vdW-DF-cx run on Mn2Al3Si3O11(OH)3 (P21/m) finished: isotropic shear modulus = 78.0 GPa, orientation-averaged Young's modulus = 197 GPa, Poisson's ratio of a randomly oriented polycrystal = 0.264, C11 = 223 GPa, C12 = 91.1 GPa, C13 = 83.9 GPa
HSEsol run on Zr2InC MAX phase (P63/mmc) finished: isotropic shear modulus = 97.4 GPa, orientation-averaged Young's modulus = 236 GPa, Poisson's ratio of a randomly oriented polycrystal = 0.212, C11 = 288 GPa, C12 = 70.1 GPa, C13 = 65.7 GPa
r2SCAN0 run on perovskite KMgF3 (Pm-3m) finished: isotropic shear modulus = 53.9 GPa, orientation-averaged Young's modulus = 133 GPa, Poisson's ratio of a randomly oriented polycrystal = 0.230, C11 = 156 GPa, C12 = 44.5 GPa, C13 = 44.5 GPa; vs expt.: shear modulus 48.75 GPa (perovskite, single crystal, 293 K, Hill average of single-crystal constants, ultrasonic pulse), Poisson's ratio 0.234 (perovskite, single crystal, 298 K, Hill average of single-crystal constants, ultrasonic pulse), C11 138.5 GPa (298 K, ultrasonic pulse superposition), C12 43.6 GPa
rev-vdW-DF2 run on inverse spinel CoFe2O4 (Imma) finished: isotropic shear modulus = 58.2 GPa, orientation-averaged Young's modulus = 157 GPa, Poisson's ratio of a randomly oriented polycrystal = 0.352; vs expt.: CoFe2O4 (Fd-3m): Poisson's ratio 0.307 (polycrystal, 95% dense, ultrasonic longitudinal and transverse speeds)
revPBE+D3 run on LaPdBi (F-43m) finished: isotropic shear modulus = 36.8 GPa, orientation-averaged Young's modulus = 95.8 GPa, Poisson's ratio of a randomly oriented polycrystal = 0.300, C11 = 142 GPa, C12 = 48.5 GPa, C13 = 48.5 GPa; vs expt.: Young's modulus 83 GPa (half-Heusler, polycrystal, spark plasma sintered, PEM)
HSE06 run on spinel Sn3N4 finished: isotropic shear modulus = 112 GPa, orientation-averaged Young's modulus = 282 GPa, Poisson's ratio of a randomly oriented polycrystal = 0.262, C11 = 297 GPa, C12 = 148 GPa, C13 = 148 GPa; vs expt.: shear modulus 64 GPa (γ, spinel, nanoindentation)
revTPSS run on hcp Re (P63/mmc) finished: isotropic shear modulus = 196 GPa, orientation-averaged Young's modulus = 506 GPa, Poisson's ratio of a randomly oriented polycrystal = 0.290, C11 = 674 GPa, C12 = 297 GPa, C13 = 232 GPa; vs expt.: shear modulus 180 GPa (polycrystal), Young's modulus 469 GPa (hcp), Poisson's ratio 0.26 (hcp), C11 612.5 GPa (single crystal, 298 K), C12 270 GPa (single crystal, 298 K, adiabatic), C13 206 GPa (single crystal, 298 K)
HSE06 run on bromargyrite (AgBr) finished: isotropic shear modulus = 9.27 GPa, orientation-averaged Young's modulus = 25.7 GPa, Poisson's ratio of a randomly oriented polycrystal = 0.387, C11 = 52.5 GPa, C12 = 30.8 GPa, C13 = 30.8 GPa; vs expt.: shear modulus 8.78 GPa (rock salt, single crystal, 300 K, Hill average of measured single-crystal constants, ultrasonic pulse), Young's modulus 24.7 GPa, Poisson's ratio 0.401 (isotropic-solid value), C11 56.1 GPa (NaCl type, single crystal, 300 K), C12 32.8 GPa (cubic, single crystal, 298 K)
AM05 run on Ca3Fe2Si3O12 (Ia-3d) finished: isotropic shear modulus = 78.1 GPa, orientation-averaged Young's modulus = 198 GPa, Poisson's ratio of a randomly oriented polycrystal = 0.267, C11 = 253 GPa, C12 = 85.5 GPa, C13 = 85.5 GPa; vs expt.: shear modulus 90 GPa (andradite garnet), C11 289 GPa (andradite, garnet, single crystal, 298 K, 96 mol% andradite), C12 92 GPa (andradite, garnet, single crystal, 298 K, 96 mol% andradite)
BLYP run on rocksalt MgS (Fm-3m) finished: isotropic shear modulus = 47.5 GPa, orientation-averaged Young's modulus = 116 GPa, Poisson's ratio of a randomly oriented polycrystal = 0.218, C11 = 119 GPa, C12 = 43.2 GPa, C13 = 43.2 GPa
r2SCANh run on rocksalt CrN finished: isotropic shear modulus = 209 GPa, orientation-averaged Young's modulus = 500 GPa, Poisson's ratio of a randomly oriented polycrystal = 0.198, C11 = 634 GPa, C12 = 97.3 GPa, C13 = 97.3 GPa; vs expt.: Young's modulus 400 GPa (298 K); CrN (Fm-3m): Poisson's ratio 0.22 (film), C11 540 GPa (film, X-ray diffraction strain analysis of a polycrystalline coating)
HSE06 run on rock-salt CsH (Fm-3m) finished: isotropic shear modulus = 7.13 GPa, orientation-averaged Young's modulus = 17.2 GPa, Poisson's ratio of a randomly oriented polycrystal = 0.206, C11 = 22.9 GPa, C12 = 3.2 GPa, C13 = 3.2 GPa
r2SCAN0 run on CePO4 (P21/c) finished: isotropic shear modulus = 58.8 GPa, orientation-averaged Young's modulus = 152 GPa, Poisson's ratio of a randomly oriented polycrystal = 0.296, C11 = 270 GPa, C12 = 76.4 GPa, C13 = 75.0 GPa; vs expt.: shear modulus 58 GPa (polycrystal), Young's modulus 150 GPa (polycrystal)
r2SCANh run on NaCl-type KI finished: isotropic shear modulus = 6.63 GPa, orientation-averaged Young's modulus = 16.9 GPa, Poisson's ratio of a randomly oriented polycrystal = 0.272, C11 = 30.2 GPa, C12 = 3.4 GPa, C13 = 3.4 GPa; vs expt.: shear modulus 6.2 GPa (cubic), Young's modulus 14 GPa, Poisson's ratio 0.3, C11 27.6 GPa (295 K), C12 4.3 GPa (rocksalt)
rev-vdW-DF2 run on CeRhAs (Pnma) finished: isotropic shear modulus = 33.8 GPa, orientation-averaged Young's modulus = 91.6 GPa, Poisson's ratio of a randomly oriented polycrystal = 0.357, C11 = 96.4 GPa, C12 = 67.8 GPa, C13 = 84.1 GPa
vdW-DF2 run on Cs2W3O9(TeO3) (P63) finished: isotropic shear modulus = 26.3 GPa, orientation-averaged Young's modulus = 67.5 GPa, Poisson's ratio of a randomly oriented polycrystal = 0.281, C11 = 131 GPa, C12 = 54.9 GPa, C13 = 27.7 GPa